Simulation summary

We ran r2SCAN0 on Ag₂VI₃O₁₁ in Pbca, No. 61 and found that its lattice constant a is 7.074 Å, its lattice constant b is 34.971 Å and its lattice constant c is 7.866 Å.

When Tl6SI4 in P4/mnc is calculated with r2SCAN, the lattice constant a is 9.336 Å and the lattice constant c is 9.794 Å. In experiments on it, a = 9.176, c = 9.588 Å (293 K, diffraction).

When YNiGe3 in Cmmm is calculated with RPBE, the lattice constant a is 4.155 Å, the lattice constant b is 21.856 Å and the lattice constant c is 4.137 Å. Experiment gives it a = 4.06, b = 21.529, c = 4.063 Å (SmNiGe3-type orthorhombic, powder XRD, on the paper's own axes).

When MnBr₂ in P-3m1, No. 164 is calculated with vdW-DF3-opt2, the lattice constant a is 3.817 Å and the lattice constant c is 6.177 Å. In experiments on it, a = 3.868 Å (CdI2 type).

When barite-type KClO₄ is calculated with BLYP, the lattice constant a is 9.186 Å, the lattice constant b is 5.934 Å and the lattice constant c is 7.540 Å. In experiments on it, a = 8.82 Å (oP24, on the paper's own axes).

When Na₃VB₆O₁₃ in P2₁2₁2₁, No. 19 is calculated with PBE+D3, the lattice constant a is 7.672 Å, the lattice constant b is 10.245 Å and the lattice constant c is 12.519 Å. Experimentally, it has a = 7.736, b = 10.188, c = 12.57 Å (273 K, diffraction, on the paper's own axes).

When ZrB₁₂ in Fm-3m, No. 225 is calculated with RPBE, the lattice constant a is 7.443 Å. Measurements on it find a = 7.408 Å (cubic).

When Ba₃InS₄Cl in I4/mcm, No. 140 is calculated with revPBE+D3, the lattice constant a is 8.292 Å and the lattice constant c is 14.392 Å. In experiments on it, a = 8.361, c = 14.381 Å (296 K, diffraction).

When SbSBr in Pnma, No. 62 is calculated with LDA, the lattice constant a is 7.999 Å, the lattice constant b is 3.882 Å and the lattice constant c is 9.557 Å. As measured, it has a = 8.178, b = 3.934, c = 9.7 Å (diffraction, on the paper's own axes).

We ran SCAN on AlTi₄N₃ MAX phase and found that its lattice constant a is 2.976 Å and its lattice constant c is 23.347 Å. In the lab, it shows a = 2.988 Å (powder, X-ray diffraction).

When pyrite-type OsS2 in Pa-3 is calculated with HSE06+D3, the lattice constant a is 5.552 Å. In the lab, it shows a = 5.62 Å (pyrite type).

When LiAl(PO₄)(OH) in P-1, No. 2 is calculated with RPBE, the lattice constant a is 5.142 Å, the lattice constant b is 5.310 Å, the lattice constant c is 7.218 Å, the cell angle α is 106.65 degrees, the cell angle β is 109.11 degrees and the cell angle γ is 97.94 degrees. Measurements on it find a = 5.18, b = 7.15, c = 5.04 Å (triclinic montebrasite, structure determination from earlier work, on the paper's own axes).

When vacancy-ordered double perovskite Rb2TeBr6 in Fm-3m is calculated with r2SCANh, the lattice constant a is 10.858 Å. In the lab, it shows a = 10.774 Å (synchrotron powder X-ray diffraction).

We ran AM05 on monoclinic MgWO₄ and found that its lattice constant a is 4.707 Å, its lattice constant b is 5.700 Å, its lattice constant c is 4.929 Å and its cell angle β is 90.64 degrees. Experimentally, MgWO4 (P2/c) has a = 4.688 Å (single crystal, 293 K, single-crystal X-ray diffraction, on the paper's own axes).

We ran r2SCAN+rVV10 on Pb₂V₂O₅(SeO₃)₂ in P-1, No. 2 and found that its lattice constant a is 6.799 Å, its lattice constant b is 7.141 Å, its lattice constant c is 9.776 Å, its cell angle α is 96.47 degrees, its cell angle β is 93.35 degrees and its cell angle γ is 95.53 degrees.

We ran HSE06+D3 on H₄B₂O₄ in P2₁/c, No. 14 and found that its lattice constant a is 7.564 Å, its lattice constant b is 7.604 Å, its lattice constant c is 7.127 Å and its cell angle β is 117.70 degrees.

When OsO₂ in P4₂/mnm, No. 136 is calculated with revPBE, the lattice constant a is 4.533 Å and the lattice constant c is 3.214 Å. When OsO2 (P42/mnm) is measured, a = 4.51, c = 3.19 Å (tetragonal).

When cubic SiP₂ is calculated with PBE0, the lattice constant a is 5.689 Å. Experiment gives it a = 5.681 Å (diffraction).

When Na₂CdGe₂S₆ in Cc, No. 9 is calculated with PBE, the lattice constant a is 7.475 Å, the lattice constant b is 12.820 Å, the lattice constant c is 11.804 Å and the cell angle β is 99.15 degrees.

We ran r2SCAN-L on wurtz-stannite Cu₂CdSiS₄ and found that its lattice constant a is 7.641 Å, its lattice constant b is 6.449 Å and its lattice constant c is 6.251 Å. As measured, Cu2CdSiS4 (Pmn21) has a = 7.609, b = 6.481, c = 6.249 Å (single crystal, 296 K, single-crystal XRD, on the paper's own axes).

When ilmenite-type CoTiO₃ is calculated with r2SCANh, the lattice constant a is 5.049 Å and the lattice constant c is 13.836 Å. In experiments on it, a = 5.066, c = 13.918 Å (ilmenite type, 298 K, X-ray diffraction).

We ran vdW-DF2 on tetragonal PbTiO₃ (remark: it relaxed far from the starting structure) and found that its lattice constant a is 3.888 Å and its lattice constant c is 4.919 Å. As measured, it has a = 3.903, c = 4.152 Å (tetragonal perovskite).

We ran optB88-vdW on TlBiTe2 in R-3m and found that its lattice constant a is 4.576 Å and its lattice constant c is 23.722 Å. Experimentally, it has a = 4.526, c = 23.116 Å (CsCl2I type).

When HoPt₃ in Pm-3m, No. 221 is calculated with LDA, the lattice constant a is 4.015 Å. Experiment gives it a = 4.058 Å (ordered Cu3Au type).

We ran optB86b-vdW on rock-salt BaSe in Fm-3m, No. 225 and found that its lattice constant a is 6.591 Å. Measurements on it find a = 6.59 Å (powder, X-ray diffraction).

When Cs₂HfF₆ in P-3m1, No. 164 is calculated with r2SCAN0, the lattice constant a is 6.369 Å and the lattice constant c is 4.968 Å. In the lab, it shows a = 6.39, c = 5 Å (hexagonal, powder, X-ray diffraction card).

We ran r2SCAN on rock-salt TaC in Fm-3m, No. 225 and found that its lattice constant a is 4.462 Å. In experiments on it, a = 4.454 Å (NaCl type, powder, 300 K, X-ray diffraction).

When jeppeite (K2Ti6O13) in C2/m is calculated with LAK, the lattice constant a is 15.706 Å, the lattice constant b is 3.793 Å, the lattice constant c is 9.220 Å and the cell angle β is 99.92 degrees.

We ran optB86b-vdW on C15 ZrZn₂ and found that its lattice constant a is 7.335 Å. Measurements on ZrZn2 (Fd-3m) find a = 7.396 Å (MgCu2 (C15) type, at 35 at.% Zr).

We ran LDA on 8H hexagonal perovskite LiBa₄Ta₃O₁₂ and found that its lattice constant a is 5.706 Å and its lattice constant c is 18.830 Å. Measurements on it find a = 5.802, c = 19.085 Å (diffraction).

When Zn₂P₂S₆ in C2/m, No. 12 is calculated with RPBE, the lattice constant a is 6.094 Å, the lattice constant b is 10.556 Å, the lattice constant c is 8.575 Å and the cell angle β is 105.55 degrees. Experiment gives it a = 5.98, b = 10.347, c = 6.806 Å (295 K, powder XRD, on the paper's own axes).

We ran SCAN on rutile TiO₂ and found that its lattice constant a is 4.588 Å and its lattice constant c is 2.949 Å. Experimentally, it has a = 4.593, c = 2.961 Å (rutile).